Simulation summary

Li2ScRhO4 (P2/m); DFT (PBEsol); cell parameter a 4.995 Å; lattice parameter b 3.072 Å; c-axis length 5.209 Å
FeZrBr6 (C2/m), tellurium incorporated on the bromine sublattice (site 2 of 2), 1 in 24; rVV10; cell parameter a 6.605 Å; lattice parameter b 11.49 Å; c-axis length 6.235 Å; average nearest-neighbor distance at the 2-coordinate dopant site 2.704 Å; relative change in mean atomic volume 0.480 %
Co3Cu (P-6m2), palladium incorporated on the copper sublattice, 12.5% Pd; DFT (r2SCAN); cell parameter a 2.484 Å; c-axis length 16.53 Å; average nearest-neighbor distance at the 12-coordinate dopant site 2.544 Å; relative change in mean atomic volume 1.010 %
HMnCl3 (P-1); r2SCAN+rVV10 (remark: not the ground state); cell parameter a 3.643 Å; lattice parameter b 7.054 Å; c-axis length 8.644 Å
PuO2 (Fm-3m); DFT (PBEsol); cell parameter a 5.315 Å; vs lab value: a = 5.4 Å (fluorite, 298 K)
VCrFe2 (F-43m), ruthenium incorporated on the iron sublattice (next to 4 Cr and 4 Fe), 6.25% Ru; DFT (PBEsol); cell parameter a 5.654 Å; average nearest-neighbor distance at the 8-coordinate dopant site 2.482 Å; relative change in mean atomic volume 1.205 %
Cu3PS4 (Pmn21); DFT (r2SCAN); cell parameter a 7.215 Å; lattice parameter b 6.286 Å; c-axis length 6.036 Å; vs lab value: a = 7.289, b = 6.334, c = 6.083 Å (single crystal, 296 K, single-crystal XRD, on the paper's own axes)
FeGa5 (I4/mcm), cobalt incorporated on the iron sublattice, 1 in 8; DFT (r2SCAN); cell parameter a 6.346 Å; c-axis length 9.483 Å; average nearest-neighbor distance at the 10-coordinate dopant site 2.541 Å; relative change in mean atomic volume -0.320 %
Al5As3Sb2 (Cm); hybrid DFT (HSE06); cell parameter a 13.75 Å; lattice parameter b 4.152 Å; c-axis length 10.18 Å; density 3.961 g/cc; mean nearest-neighbor separation 2.502 Å; lattice angle β of the conventional cell 119.5 degrees
Cu3SbSe4 (I-42m), Ag substituting for Sb, 1 in 4; DFT (r2SCAN); cell parameter a 5.641 Å; c-axis length 11.22 Å; average nearest-neighbor distance at the 4-coordinate dopant site 2.561 Å; relative change in mean atomic volume -1.441 %
Ta2W2MoSi10 (Fmm2), tin incorporated on the tantalum sublattice (site 1 of 2), 1 in 6; DFT (r2SCAN); cell parameter a 4.611 Å; lattice parameter b 7.912 Å; c-axis length 23.05 Å; average nearest-neighbor distance at the 10-coordinate dopant site 2.780 Å; relative change in mean atomic volume 1.337 %
Al2SiTe (I-42d), zinc incorporated on the aluminum sublattice, 1 in 16; DFT (r2SCAN); cell parameter a 5.932 Å; c-axis length 11.98 Å; average nearest-neighbor distance at the 4-coordinate dopant site 2.578 Å; relative change in mean atomic volume -0.365 %